Calculations on Sn$_{2}$GeC [P-4m2, #115] (+1% biaxial strain in the (001) plane) with rSCAN (remark: doubtful) yield a density of states within about 0.2 eV of the Fermi level of 0.086 states/eV per atom.
With HSE06, we obtain for wurtzite InN [P6$_{3}$mc, #186] a calculated band gap of 0.72 eV. Experiment gives it a band gap of 0.7 eV (wurtzite, 298 K, approximate).
With MACE-MPA-0 (machine-learned potential), we obtain for In3GaP3Sb [Pmm2] a formation energy of -0.20 eV/atom.
With PBE, we obtain for TaMoZr2Si4 [Pmmm] (at 2.5 GPa) a density of states within about 0.2 eV of the Fermi level of 0.658 states/eV per atom.
With AM05, we obtain for TiNbCo$_{6}$ [P-6m2, #187] a calculated band gap of 0.00 eV.
Calculations on Al$_{5}$InSb$_{6}$ [P31m, #157] (-2% biaxial strain in the (0001) plane) with PBE yield an energy relative to the unstrained cell of 8.721 meV/atom and a mean in-plane stress, positive in tension of -2.300 GPa.
With LDA, we obtain for ordered Cd$_{0.5}$Zn$_{0.5}$Te [P3m1, #156] a calculated band gap of 0.57 eV.
With PET-OMat-S (machine-learned potential), we obtain for AuLiAl$_{4}$ [Cccm, #66] a volume of 16.5 Å³/atom.
Calculations on MgZn$_{2}$Se$_{3}$ [Imm2, #44] with RPBE yield a calculated band gap of 1.61 eV.
Calculations on Eu4Sc7Ru4 [Fm-3m] with PBE+U yield a lattice constant a of 13.95 Å.
With PET-MAD-S 1.6 (machine-learned potential), we obtain for CaLa$_{2}$Te$_{4}$ [I-42d, #122] a formation energy of -1.90 eV/atom.
With WC, we obtain for YbSnWO$_{6}$ [P4mm, #99] (remark: doubtful) a density of states within about 0.2 eV of the Fermi level of 0.615 states/eV per atom.
Calculations on TiAuLi$_{2}$ [P4/mmm, #123] with PET-OMat-S (machine-learned potential) yield a formation energy of -0.04 eV/atom.
Calculations on Ru$_{5}$Ir [P-6m2, #187] (+1.6% uniaxial strain along [1-100]) with MACE-MPA-0 (machine-learned potential) yield an energy relative to the unstrained cell of 6.324 meV/atom and a uniaxial stress, positive in tension of 8.945 GPa.
Calculations on FeAu$_{2}$Ni [P4/mmm, #123] with LAK (remark: not the ground state; doubtful: it includes the strain energy of another functional's geometry) yield a formation energy of 0.19 eV/atom.
Calculations on 4H-Ag [P63/mmc] (started as P63/mmc) with LDA (VWN) (remark: doubtful) yield a mean Fermi velocity of 13.51 10⁵ m/s.
Calculations on SiC [P3m1, #156] (+2% uniaxial strain along [0001]) with GFN1-xTB (tight binding) yield a calculated smallest direct gap of 2.909 eV. Experimentally, unstrained SiC (cubic, F-43m) has a smallest direct gap of 6.0 eV (300 K).
Calculations on Li$_{4}$PCl [R-3m, #166] (-3% biaxial strain in the (0001) plane) with PBEsol (remark: doubtful) yield a mean electronic relative permittivity of 4.962 and a long-wavelength refractive index (mean over directions) of 2.228.
Calculations on Co$_{2}$PtPd [Pmmm, #47] with PET-OMat-S (machine-learned potential) yield a volume of 13.4 Å³/atom.
Calculations on tetragonal LiInO$_{2}$ (+2.4% biaxial strain in the (001) plane) with PBEsol yield a mean electron effective mass of 0.30 m_e.
With PBE, we obtain for Ag$_{2}$Hg [P6/mmm, #191] (on the lattice of Ag2Bi) (remark: doubtful) a mean Fermi velocity of 10.26 10⁵ m/s.
Calculations on Mg2CdZnTe4 [Pm] with PET-OMat-S (machine-learned potential) yield a bulk modulus of 36 GPa.
With rev-vdW-DF2, we obtain for ordered W$_{0.5}$Mo$_{0.5}$Se$_{0.5}$Te$_{1.5}$ [P3m1, #156] (-0.8% biaxial strain in the (0001) plane) a lattice constant a of 3.450 Å, a lattice constant c of 13.86 Å, a density of 8.620 g/cm³, a mean distance to the nearest neighbour of 2.670 Å, a shortest distance from Te to its first shell of neighbours of 2.723 Å and a longest distance from Te to its first shell of neighbours of 2.726 Å.
With PBEsol, we obtain for In2GaP2Sb [P3m1] a bulk modulus of 61 GPa.
With GW (G0W0 from PBE), we obtain for Mg2HfSiO6 [R3] a calculated smallest direct gap of 6.945 eV.
With r²SCAN, we obtain for ordered ScIn$_{0.5}$Ga$_{0.5}$O$_{3}$ [Cm, #8] (+1.5% uniaxial strain along [010]) a mean electron effective mass of 0.46 m_e.
With PW91, we obtain for anti-NiAs-type NbN (remark: doubtful: it includes the strain energy of another functional's geometry) a formation energy of -1.18 eV/atom. Experiment gives NbN (phase not stated) a formation enthalpy of -237.7 kJ/mol (298 K).
With EAM (force field), we obtain for PdPtNi2 [P4mm] a shear modulus (Hill average) of 57.60 GPa, a Young's modulus (Hill average) of 156.9 GPa, an elastic constant C11 of 286.6 GPa, an elastic constant C12 of 131.9 GPa, an elastic constant C13 of 169.1 GPa and an elastic constant C33 of 206.2 GPa.
With LDA, we obtain for Cu$_{2}$O [Pn-3m, #224] a calculated band gap of 0.67 eV. Experiment gives it a band gap of 2.17 eV.
With PBE+D3(BJ), we obtain for Ta2NbMoSe8 [Imm2] (+3.6% biaxial strain in the (010) plane) a longest distance from Mo to its first shell of neighbours of 2.576 Å and a strain normal to the (010) plane of -1.291 %.
Calculations on α-Sn [Fd-3m, #227] with LDA (remark: without LO-TO splitting) yield a highest zone-center phonon frequency of 189 cm-1. As measured, Sn (diamond cubic (alpha-Sn), Fd-3m) has a highest zone-centre phonon of 198 cm⁻¹ (film, 300 K, Raman spectroscopy).
Calculations on InGaAl2N4 [P3m1] (+1% uniaxial strain along [0001]) with PBE yield a lowest optical phonon at the zone centre (negative if imaginary) of 82.96 cm⁻¹.